Computed values

ordered AlP0.6Sb0.4 (R3m), (10-10) plane strained biaxially by -4.5% by HSE06 -> mean atomic volume 22.4 Å^3/atom
B4PBiSb2 (R3m) by HSE06 (remark: doubtful: it includes the strain energy of another functional's geometry) -> ΔHf 0.37 eV per atom
CdSe (P3121) by PBEsol (remark: doubtful) -> mean atomic volume 25.0 Å^3/atom [observed: CdSe (P63mc): volume 28.05 Å³/atom (diffraction)]
HfNb (P21/m) by PBEsol (remark: without LO-TO splitting) -> top zone-centre optical mode 187 cm-1